Computed values

As measured, GaP (F-43m) has a volume of 20.24 Å³/atom (diffraction). zinc-blende GaP (F-43m) was studied in GFN1-xTB (tight binding), where its volume per atom equals 22.5 Å3/atom.

GeTiO3 (P4mm) was studied in PBEsol (remark: doubtful), where its effective mass of electrons equals 1.16 m_e.

Ge3Si (Cm) was studied in PET-OMat-S (machine-learned potential), where its Voigt–Reuss–Hill shear modulus equals 47.60 GPa, its Hill Young's modulus EH equals 114.2 GPa, its VRH Poisson's ratio equals 0.200, its Vickers hardness (empirical model) equals 7.188 GPa, its longitudinal acoustic velocity (polycrystalline average) equals 5.331 km s⁻¹ and its transverse sound velocity vt of the polycrystalline aggregate equals 3.266 km s⁻¹.

Within MACE-MPA-0 (machine-learned potential), TaSbO5 (Pm) (remark: doubtful) is found to have a bulk modulus B0 of 183 GPa.

AlBN2 (R3m) was studied in PET-OMat-S (machine-learned potential), where its volume per atom equals 8.3 Å3/atom.

In the lab, unstrained PbZrO3 (Amm2) shows a volume of 14.36 Å³/atom (diffraction). PbZrO3 (Amm2) (biaxially strained by +2% in the (001) plane) was studied in PBEsol, where its volume per atom equals 14.8 Å3/atom.

In the lab, Sr3PbO (Pm-3m) shows a volume of 27.32 Å³/atom (diffraction). antiperovskite Sr3PbO (Pm-3m) was studied in r²SCAN, where its volume per atom equals 27.7 Å3/atom.

When SrTiO3 (Pm-3m) is measured, the band gap is 3.2 eV (bulk). Within GW (G0W0@PBE), cubic SrTiO3 (Pm-3m) is found to have a theoretical E_gap of 3.36 eV.

When Sr2ZnMoO6 (I4/m) at ambient pressure is measured, the band gap is 2.7 eV (powder, diffuse reflectance). cubic double perovskite Sr2ZnMoO6 (external pressure of 7.5 GPa) was studied in PBE+U, where its theoretical E_gap equals 2.36 eV.

Within PBEsol, a freestanding sheet of NbSe2 (in-plane εxx = εyy = +2.4%) is found to have an E_vac − EF of 5.69 eV.

Sb2S3 (R-3m) (-1.5% biaxial strain in the (0001) plane, other dimensions held) was studied in rVV10, where its ΔE vs. the undeformed cell equals 4.556 meV/atom and its average in-plane normal stress (+ tensile, − compressive) equals -2.001 GPa.

Within PBE, Mn6IrNiN2 (Fm-3m) is found to have a net magnetic moment μ of 1.76 μB per atom.

Within PBE, Ba2ZrNbO6 (P4/mmm) is found to have a formation enthalpy of -3.05 eV per atom.

Y3AlO6 (R3) was studied in PBE, where its effective mass of electrons equals 0.52 m_e.

baddeleyite-type HfO2 was studied in optB88-vdW, where its energy difference ΔE with respect to the Pca21 phase equals -12.62 meV/atom.

A sheet of Sb4S3SeTe2 was studied in LDA (remark: doubtful), where its ionization energy equals 5.26 eV.

Within SevenNet-l3i5 (machine-learned potential), SrCdOTe (Cmcm) is found to have a formation enthalpy of -1.31 eV per atom.

InAl2Bi3 (I-4m2) was studied in PET-MAD-S 1.6+D3(BJ) (machine-learned potential), where its lowest q = 0 optical phonon frequency ν_opt (minus sign if imaginary) equals 38.13 1/cm.

When Al0.75Ga0.25N (alloy, wurtzite, P63mc) is measured, the band gap is 5.25 eV (film, 300 K, deep-UV photoluminescence). GaAl3N4 (C2/m) was studied in PBE, where its theoretical E_gap equals 2.78 eV.

When ScN (Fm-3m) at ambient pressure is measured, the volume is 11.39 Å³/atom (diffraction). Within PET-OMAD-S (machine-learned potential), rock-salt ScN (external pressure of 10 GPa) is found to have a volume per atom of 10.6 Å3/atom.

Within r²SCAN, TaNb3N4 (Pmm2) is found to have an electronic DOS in a window of about ±0.2 eV centered on the Fermi energy of 0.180 states/eV per atom.

As measured, Cd0.5Zn0.5S0.5Se0.5 (wurtzite, P63mc) has a band gap of 2.43 eV (film, 300 K, optical transmission). CdZnSSe (P3m1) (biaxially strained by -0.75% in the (0001) plane) was studied in PBE0, where its theoretical smallest valence-to-conduction band gap at the same k-point equals 2.481 eV.

A freestanding sheet of Bi2Sb4Se6Te3 (in-plane εxx = εyy = -1.2%) was studied in HSE06@PBE, where its theoretical E_gap equals 1.33 eV.

Within SevenNet-l3i5 (machine-learned potential), Sr2PbGeO6 (Fm-3m) (remark: without LO-TO splitting) is found to have a top zone-centre optical mode of 710 1/cm.

GeSn2N4 (P21/m) ([001] axis strained uniaxially by +3%) was studied in r²SCAN, where its ΔE vs. the undeformed cell equals 5.380 meV/atom and its σ (uniaxial, tension positive) equals 4.000 GPa.

Sb2ScAlO6 (Pmm2) (lattice fixed to that of Sb2TiAlO6) was studied in rev-vdW-DF2, where its mean nearest-neighbor separation equals 1.942 Å and its average nearest-neighbor distance at the 5-coordinate Sc site equals 2.015 Å.

Within TPSS, GeScGaSe4 (I-4m2) (lattice fixed to that of GeScSbSe4) is found to have an electronic DOS in a window of about ±0.2 eV centered on the Fermi energy of 0.322 states/eV per atom.

Al6Ga2P7N (Cm) (sheared by +1.5% between the [001] and [010] axes) was studied in GFN1-xTB (tight binding), where its ΔE vs. the undeformed cell equals 0.447 meV/atom and its τ equals 0.467 GPa.

Within PET-OMat-S (machine-learned potential), C15 LaNi2 (under biaxial strain of +1% in the (110) plane, other dimensions fixed) is found to have a ΔE vs. the undeformed cell of 2.171 meV/atom and an average in-plane normal stress (+ tensile, − compressive) of 2.091 GPa.

Within PET-OMat-S (machine-learned potential), Li2Ca2AsSb (P4mm) is found to have a formation enthalpy of -0.65 eV per atom.

Ga2BP3 (P3m1) was studied in r²SCAN, where its bulk modulus B0 equals 104 GPa.

2H-GaAgO2 (P63/mmc) was studied in PBE, where its density ρ equals 6.951 g cm⁻³, its mean nearest-neighbor separation equals 2.049 Å, its cell parameter a equals 3.039 Å, its unit cell dimension c equals 12.52 Å and its average nearest-neighbor distance at the 6-coordinate Ga site equals 2.026 Å.